First-principles data

compound  space group  case  method  remark  result  expt.
zinc germanium nitride  R3m  -  PBE+D3  without LO-TO splitting  ω_max(Γ) 735 1/cm  ZnGeN2 (Pna21): highest zone-centre phonon 785.9 cm⁻¹ (single crystal, polarized micro-Raman)
PdWS3Se  P3m1  at 1.5 GPa  r²SCAN+rVV10  -  computed bandgap 0.00 eV  -
SnNiFe5Ge  Amm2  -  PET-OMat-S (machine-learned potential)  -  average volume per atom 12.9 Å^3/atom  -
SnZrS4  P2/m  uniaxial strain ε = +1% along [001]  hybrid DFT (HSE06)  -  computed direct band gap 1.260 eV  -
rhombohedral BiAlO3  R3c  -  DFT (PBE)  doubtful: it includes the strain energy of another functional's geometry  formation energy from the elements -2.04 eV per atom  -
Sr4PtO6  R-3c  +2% uniaxial strain along [1-100]  BLYP  doubtful  average electron effective mass 2.20 m₀  -
Au3Ag2Pt  P4mm  -  DFT-LDA  -  density of states at the Fermi energy 0.346 states/eV per atom  -
Zn3SeTe2  P3m1  -  PET-OMAD-S (machine-learned potential)  -  C44 21.48 GPa; Hill-averaged Poisson ratio 0.298; isotropic aggregate VP 3.911 km/s; shear sound speed (polycrystalline) 2.098 km/s; θD from elastic constants 235.1 K  -
Hg2SeTe  R3m  +2% uniaxial strain along [0001], other dimensions held  DFT (PBE)  -  strain-induced change in total energy 2.335 meV per atom; uniaxial stress (tension positive) 1.265 GPa  -
ordered In0.4Ga0.2Al0.4P  Cm  -  PET-OMAD-S (machine-learned potential)  -  B0 74 GPa  -
potassium aurate  Cmcm  -  HSE06@PBE  -  computed bandgap 3.20 eV  -
CuMgO2  R-3m  -  DFT (PBE)  -  density of states within about 0.2 eV of the Fermi energy 0.794 states/eV per atom; average electron speed at the Fermi level 1.321 10⁵ m/s; spin polarization near EF -99.85 %; highest spin moment of any atom 0.595 μ_B  -